DFT results

## SnGe4Te5 (Cm), -1.2% uniaxial strain along [100]
PBEsol results
remark: doubtful
volume: 26.9 Å³ per atom

## In4P2AsSb (P-4m2), -1.5% biaxial strain in the (001) plane
PBEsol results
volume: 27.9 Å³ per atom

## delta-MoN (P63mc)
PBEsol results
volume: 9.8 Å³ per atom
lab value: volume 10.01 Å³/atom (diffraction)

## antifluorite magnesium stannide, at 1 GPa
LDA results
volume: 24.1 Å³ per atom
lab value: Mg2Sn (Fm-3m) at ambient pressure: volume 25.73 Å³/atom (diffraction)

## CdZn2S3 (P3m1)
MACE-MPA-0 (machine-learned potential) results
volume: 22.1 Å³ per atom

## Gd4Rh4Si3 (C2/c)
PBE+U results
volume: 19.4 Å³ per atom

## double perovskite InAgCs2F6, -1.5% uniaxial strain along [001]
PBEsol results
volume: 18.2 Å³ per atom

## cubic rubidium hexafluoromanganate(IV)
MACE-MPA-0 (machine-learned potential) results
volume: 18.5 Å³ per atom
lab value: volume 16.64 Å³/atom (diffraction)

## SnMgO2 (P4mm)
MACE-MPA-0+D3(BJ) (machine-learned potential) results
volume: 17.1 Å³ per atom

## cubic scandium fluoride
PET-OMat-S (machine-learned potential) results
volume: 16.8 Å³ per atom
lab value: volume 16.15 Å³/atom (300 K, diffraction)

## Al3AgLi2O6 (C2/m)
MACE-MPA-0 (machine-learned potential) results
volume: 9.5 Å³ per atom

## Zr2CaBaO6 (Amm2)
r²SCAN results
volume: 14.5 Å³ per atom

## CrMoW2C4 (Pmm2), Pmm2 order with 67% unlike pairs
WC results
volume: 9.9 Å³ per atom

## Na4FeO3 (Cc), -1% uniaxial strain along [001]
PET-OMat-S (machine-learned potential) results
volume: 15.4 Å³ per atom
lab value: unstrained Na4FeO3 (Cc): volume 14.99 Å³/atom (diffraction)

## NiCo2RuSi8 (R3m), at 5 GPa
GFN1-xTB (tight binding) results
volume: 14.1 Å³ per atom

## Sn2GeSiO8 (Pm), -0.75% biaxial strain in the (001) plane
SevenNet-0+D3(BJ) (machine-learned potential) results
volume: 10.5 Å³ per atom